Nb9AsO25 (P4/n), -1.5% uniaxial strain along [110] by r2SCAN+rVV10 -> volume 13.3 Å³ per atom
ordered AlAs0.4Sb0.6 (R-3m), +1% uniaxial strain along [0001] by PET-OMat-S (machine-learned potential) -> volume 21.6 Å³ per atom
Au3AsSSe3 (Cm) by PET-OMat-S (machine-learned potential) -> volume 25.5 Å³ per atom
C6H2Ga2Cl2O4 (P-1) by r2SCAN+D3(BJ) -> volume 12.9 Å³ per atom
Hf4WN4 (I4/m), +1.2% biaxial strain in the (100) plane by PBEsol -> volume 12.2 Å³ per atom
Rb2LiNF6 (Fm-3m) by rVV10 -> volume 13.1 Å³ per atom
ordered Zr0.25Ti1.75N (Amm2), +1.6% uniaxial strain along [100] by r2SCAN -> volume 12.9 Å³ per atom
BaPb3S4 (P4/mmm) by AM05 -> volume 27.9 Å³ per atom
AuCu5Sn6 (P-3m1) by PET-OMat-S (machine-learned potential) -> volume 20.1 Å³ per atom
BaCu3O4 (Cmmm), -1.5% uniaxial strain along [100] by PET-OMat-S (machine-learned potential) -> volume 15.5 Å³ per atom [expt.: unstrained BaCu3O4 (Cmmm): volume = 14.97 Å³/atom (diffraction)]
Au7AgCuSn3 (Imm2), -1.2% uniaxial strain along [010] by PBEsol -> volume 17.9 Å³ per atom
Cs2SeI6 (Fm-3m) by N12 -> volume 44.3 Å³ per atom
Zr4Ir2Co (R-3m), -1% biaxial strain in the (0001) plane by PET-OMat-S (machine-learned potential) -> volume 19.2 Å³ per atom
In3AlNAs3 (P3m1) by MACE-MPA-0 (machine-learned potential) -> volume 24.1 Å³ per atom
C4H7I2NS2 (Cc) by rVV10 -> volume 14.8 Å³ per atom [expt.: volume = 15.58 Å³/atom (293 K, diffraction)]
Cs2KGaF6 (Fm-3m), +1% uniaxial strain along [001] by r2SCAN -> volume 18.2 Å³ per atom
V5ReRu4 (P4/mmm) by optPBE-vdW -> volume 13.7 Å³ per atom
Co2Pt2Ni3 (R3m) by EAM (force field) -> volume 12.1 Å³ per atom
Mn5Pt2PdNi2 (P4/mmm) by PBEsol -> volume 13.4 Å³ per atom
Zr2MnIr2NiAl2 (Fmm2) by GAM -> volume 15.1 Å³ per atom
3R-copper scandium oxide by rigid-ion Morse (force field) -> volume 12.7 Å³ per atom [expt.: volume = 12.75 Å³/atom (diffraction)]
Pd2CuIn (P4/mmm) by r2SCAN+rVV10 -> volume 15.0 Å³ per atom
CoNi4Ag3 (P4mm), -1.5% biaxial strain in the (100) plane by EAM (force field) -> volume 13.5 Å³ per atom
AuGaOS (P21/c) by PBEsol -> volume 18.3 Å³ per atom
MgTi2O4 (Fd-3m), -2.4% uniaxial strain along [111] by GFN1-xTB (tight binding) -> volume 9.1 Å³ per atom
Cd3Hg4SSe6 (Cm) by PET-MAD-S 1.6 (machine-learned potential) -> volume 28.8 Å³ per atom
La4AgS7 (C2/m) by r2SCAN -> volume 25.3 Å³ per atom
Al7P6Sb (Cm) by PBEsol -> volume 21.5 Å³ per atom
Co3Ga2In2 (R-3m), -1.5% biaxial strain in the (10-10) plane by r2SCAN -> volume 14.5 Å³ per atom
Ag7Al3 (C2/m) by EAM (force field) -> volume 16.8 Å³ per atom
TaP (Cmcm), +1% biaxial strain in the (001) plane by r2SCAN -> volume 15.8 Å³ per atom
LiMgSc8Cd2Zn4 (P2/m) by r2SCAN -> volume 20.2 Å³ per atom